Formula; Symmetry; Case; Theory; Remark; Result; experimental value
SbAsSe2Te; -; sheet; PBEsol; -; lowest zone-center optical phonon frequency (negative if imaginary) 53.28 cm^-1; -
TiTaNbSi6; P2; -; PBEsol; -; cell volume per atom 14.2 Å^3/atom; -
Bi2AsSb3Se4Te5; -; two-dimensional (2D) nanosheet, uniaxial strain of +2.4% parallel to the shortest primitive vector, no Poisson relaxation; LDA; -; calculated smallest direct gap 0.658 eV; -
Pd; Fm-3m; -; PBEsol; -; bulk elastic modulus 208 GPa; bulk modulus 182 GPa (293 K)
TiNbNO3; P21; -; PBEsol; -; ⟨d⟩ from the Ti site to its 7 NNs 2.050 Å; -
Al2Sc3BN6; #156; -; PET-OMAD-S (machine-learned potential); without LO-TO splitting; ω_max(Γ) 1170 cm^-1; -
TiWSi2; #25; (001) in-plane biaxial strain of +2%, no out-of-plane cell relaxation; WC; -; "average DOS within approximately ±0.2 eV of the Fermi level 0.414 states/eV per atom; avg. Fermi velocity v_F 5.913 10⁵ m/s"; -
zirconium monogermanide (ZrGe); #225; -; PBE; -; "average DOS within approximately ±0.2 eV of the Fermi level 0.255 states/eV per atom; avg. Fermi velocity v_F 4.589 10⁵ m/s"; -
MnZn6O8; #225; -; LDA; -; magnetic moment per atom 0.20 Bohr magnetons per atom; -
TiSiC2; P63mc; -; PET-OMAD-S (machine-learned potential); -; cell volume per atom 11.6 Å^3/atom; -
Sn2LaKO6; #123; -; optB86b-vdW; -; calculated smallest direct gap 2.198 eV; -
cubic perovskite PbSnO3; Pm-3m; started as Pmmm; PBE; -; ΔE relative to Pm-3m 0.00 meV atom⁻¹; -
lithium aluminium oxide (LiAlO2); #92; -; MACE-MPA-0 (machine-learned potential); -; "elastic constant C44 62.56 GPa; Poisson's ratio (Hill) 0.254; longitudinal wave velocity of the polycrystalline aggregate 8.068 km s⁻¹; v_t (polycrystal) 4.634 km s⁻¹; θ_D from the mean sound velocity 690.4 K"; LiAlO2 (phase not stated): Debye temperature 676 K (calorimetric, low-temperature heat capacity)
manganese monoselenide (MnSe); #225; -; PBE; not the ground state; "average DOS within approximately ±0.2 eV of the Fermi level 0.490 states/eV per atom; avg. Fermi velocity v_F 5.148 10⁵ m/s; spin polarization near the Fermi level -1.17 %; shear modulus (VRH average) 33.45 GPa; aggregate Young's modulus Y (VRH) 82.94 GPa; elastic constant C11 103.7 GPa"; -
BiFeO3; #221; -; PBEsol; doubtful; ΔH_f -1.12 eV/atom; -
Co5Fe3; #25; -; LDA; -; "average DOS within approximately ±0.2 eV of the Fermi level 1.046 states/eV per atom; spin polarization near the Fermi level -68.60 %; largest local magnetic moment (spin contribution) 2.628 Bohr magnetons"; -
γ-trigermanium tetranitride; -; -; r2SCAN; -; "theoretical density 6.542 g/cm³; average nearest-neighbor distance ⟨d_NN⟩ 1.923 Å; lattice parameter a 8.224 Å; avg. 1NN shell distance (Ge site) 1.968 Å"; density 6.57 g/cm³ (γ, spinel), a = 8.213 Å (powder, X-ray diffraction)
Zn2PBr; -; two-dimensional (2D) nanosheet, uniaxial Δa/a_0 = +1.5%, with a the shortest lattice vector; PBEsol+D3; doubtful; ionization energy 4.34 eV; -
BiCdCr2; #69; -; PBE; -; cell volume per atom 20.5 Å^3/atom; -
TiMoCo6; P-6m2; -; r2SCAN; -; average DOS within approximately ±0.2 eV of the Fermi level 0.790 states/eV per atom; -
NiCo2Fe; #123; -; PBEsol; -; ΔH_f -0.02 eV/atom; -
TiHfN; #65; ε_[100] = -1.5%, uniaxial; r2SCAN; -; cell volume per atom 13.7 Å^3/atom; -
SnCa3O; #221; using the Sr3SnO cell parameters; r2SCAN; -; calculated bandgap energy 0.39 eV; -
hcp Mg; P63/mmc; +1.5% biaxial strain in the (10-10) plane; MEAM (force field); -; cell volume per atom 23.6 Å^3/atom; unstrained Mg (P63/mmc): volume 23.79 Å³/atom (diffraction)